Calculated properties

Measurements on As4S3 (Pnma) find a volume of 26.28 Å³/atom (diffraction). r²SCAN+rVV10 gives dimorphite (As4S3) a volume of 26.5 Å³/atom.
r²SCAN predicts that CoLaMg (No. 63) has a volume of 24.4 Å³/atom.